DFT results

WC run on CoSi [P63/mmc] finished: volume = 12.1 Å³ per atom
PBE+D3(BJ) run on orthorhombic MoHfTe4 [Pmn2_1] finished: E_form = -0.41 eV per atom
MEAM (force field) run on FePt3 [P4/mmm], at 3 GPa finished: volume = 14.0 Å³ per atom; vs experiment: FePt3 (Pm-3m) at ambient pressure: volume = 14.42 Å³/atom (diffraction)
CHGNet 0.3.0 (machine-learned potential) run on cubic titanium (Ti) [Fm-3m] finished: Hill-averaged shear modulus GH = 6.06 GPa, aggregate Young's modulus Y (VRH) = 17.76 GPa, elastic tensor component C11 = 87.93 GPa, elastic tensor component C12 = 81.39 GPa, elastic tensor component C44 = 9.17 GPa, isotropic Poisson ratio (VRH) = 0.465; vs experiment: Ti (P63/mmc): shear modulus = 45 GPa (polycrystal, 298 K, commercial purity, grade 1, typical, torsion), Poisson's ratio = 0.32 (polycrystal, 295 K); Ti (hcp, P63/mmc): Young's modulus = 110 GPa
PET-MAD-S 1.6 (machine-learned potential) run on orthorhombic Ni2CoSi6 [Immm], uniaxial strain ε = -2% along [010] finished: volume = 12.6 Å³ per atom
PET-OMat-S+D3(BJ) (machine-learned potential) run on cubic cobalt rhodite (CoRh2O4) [Fd-3m], under an applied pressure of 4 GPa finished: volume = 10.9 Å³ per atom
LDA run on rhombohedral Al7Te10 [R32] finished: calculated band-gap energy = 1.32 eV
GGA-PBE run on cubic ordered K2Te0.75Se0.25 [Pm-3m] finished: CBM effective mass = 0.31 m0
PET-OMat-S (machine-learned potential) run on hexagonal CrTaN2 [P-6m2] (remark: not the ground state) finished: volume = 9.7 Å³ per atom
SevenNet-l3i5+D3(BJ) (machine-learned potential) run on MgO [P42/mnm], +2% uniaxial strain along [001] finished: energy difference ΔE with respect to the unstrained lattice = 1.602 meV per atom, uniaxial stress (tension positive) = 2.036 GPa
r²SCAN run on HfSiGe2 [P-4m2] finished: density ρ = 5.902 g/cm^3, avg. NN distance rNN = 2.480 angstrom, unit cell dimension a = 4.015 angstrom, lattice constant c = 6.140 angstrom, average nearest-neighbor distance at the 4-coordinate Hf site = 2.633 angstrom
LDA run on tetragonal AlCo2Ta [P4/mmm] finished: density of states within about 0.2 eV of the Fermi energy = 1.062 states/eV per atom, mean Fermi velocity ⟨vF⟩ = 2.676 10⁵ m/s, largest local magnetic moment (spin contribution) = 0.000 μB; vs experiment: AlCo2Ta (Fm-3m): ordered moment = 0.75 μB (for Co)